DFT results

TaNi3GeSi3 (#6)
functional: MACE-MPA-0 (machine-learned potential)
remark: doubtful: it relaxed to a cell whose proportions differ from the given one's by over 8%
Hill-averaged shear modulus G_H: 47.80 GPa
modulus of elasticity (Hill average): 129.5 GPa
ν_H: 0.354
polycrystalline P-wave velocity: 5.205 km s⁻¹
S-wave velocity of the polycrystalline material: 2.474 km s⁻¹
Debye temperature from elastic constants: 346.6 K

GeSi2N4 (#9), -1.5% biaxial strain in the (001) plane
functional: LDA
computed minimum vertical band gap: 3.650 eV

SiSn (#221)
functional: RPBE
remark: doubtful
DOS within ~0.2 eV of E_F: 0.534 states/eV per atom

CuPt-ordered InGaSb2
functional: LDA
frequency of the lowest Γ-point optical mode (negative values denote imaginary frequencies): 36.19 cm^-1

tetradymite-type Sb2SeTe2, +2.25% biaxial strain in the (0001) plane, other dimensions held
functional: MACE-MPA-0+D3(BJ) (machine-learned potential)
frequency of the lowest Γ-point optical mode (negative values denote imaginary frequencies): 50.29 cm^-1

Fe7CoNi6 (#123), +2.4% uniaxial strain along [001], other dimensions held
functional: GGA-PBEsol
mean nearest-neighbour (NN) spacing: 2.464 Å
distance from cobalt to the closest atom in its first coordination shell: 2.464 Å
longest Co–X distance (X = first-shell neighbor): 2.511 Å

SnSi3CGe3 (#6), +3% biaxial strain in the (001) plane, other dimensions held
functional: r²SCAN
computed E_gap: 0.00 eV

NiCo2Se4 (#227)
functional: GGA-PBE
computed E_gap: 0.00 eV

rock-salt SnSb (Fm-3m)
functional: r2SCAN+rVV10
average volume per atom: 28.6 Å^3/atom
measured: volume = 28.79 Å³/atom (diffraction)

CsRbH2 (P4/mmm)
functional: r²SCAN
harmonic mean of the directional hole effective masses: 0.771 mₑ

LaCu (Pm-3m)
functional: vdW-DF-C09
average volume per atom: 22.4 Å^3/atom

TiNI, 2D form, +4% uniaxial strain along a shortest lattice vector
functional: GGA-PBEsol
lattice parameter a: 3.633 Å
unit cell dimension b: 3.894 Å
mean nearest-neighbour (NN) spacing: 2.268 Å
out-of-plane distance between the outermost atoms: 5.684 Å
distance from nitrogen to the closest atom in its first coordination shell: 1.988 Å
longest N–X distance (X = first-shell neighbor): 2.049 Å

Sn2GeS3 (P-3m1)
functional: GGA-PBEsol
enthalpy of formation: -0.40 eV/atom

InFe2GaO6 (#164), spins ferromagnetic
functional: GGA-PBEsol
average volume per atom: 10.5 Å^3/atom

alpha-Li3N
functional: LDA
average volume per atom: 10.8 Å^3/atom
measured: volume = 11.36 Å³/atom (diffraction)

CrTi6C4Al (#187)
functional: PET-OMat-S (machine-learned potential)
Hill-averaged shear modulus G_H: 104.7 GPa
modulus of elasticity (Hill average): 263.2 GPa
elastic constant C11: 337.2 GPa
elastic constant C12: 106.8 GPa
elastic constant C13: 102.0 GPa
elastic constant C33: 332.6 GPa

SnTiTe4 (P-3m1), at 4.5 GPa
functional: LDA (VWN)
computed E_gap: 0.00 eV

Cd2ZnSTe2 (#44), -1% biaxial strain in the (001) plane
functional: PET-OMat-S+D3(BJ) (machine-learned potential)
average volume per atom: 28.9 Å^3/atom

Ge2SSe (#31), -1% uniaxial strain along [100]
functional: GW (G0W0 from PBE)
computed E_gap: 1.09 eV
measured: unstrained Ge2SSe (alloy, Pnma): band gap = 1.38 eV (polarised absorption and photoreflectance)

MgCdZnO3 (#156)
functional: GGA-PBEsol
D_calc: 6.481 g/cm³
mean nearest-neighbour (NN) spacing: 2.166 Å
lattice parameter a: 3.099 Å
unit cell dimension c: 7.704 Å
⟨d_NN⟩ (O site, 6-fold coordination): 2.206 Å

W3MoS3Se5 (#156), -3.6% biaxial strain in the (0001) plane
functional: vdW-DF-cx
computed E_gap: 0.73 eV

LiPbAlBi2 (#47)
functional: LDA
average volume per atom: 29.9 Å^3/atom

In2AlSb2As (P3m1), +1.2% biaxial strain in the (0001) plane
functional: GGA-PBEsol
energy relative to the unstrained structure: 2.406 meV atom⁻¹
avg. in-plane stress (+ = tension): 1.220 GPa

α-Ga, -2.4% uniaxial strain along [010], other dimensions held
functional: GGA-PBEsol
mean nearest-neighbour (NN) spacing: 2.466 Å
distance from gallium to the closest atom in its first coordination shell: 2.466 Å
longest Ga–X distance (X = first-shell neighbor): 2.759 Å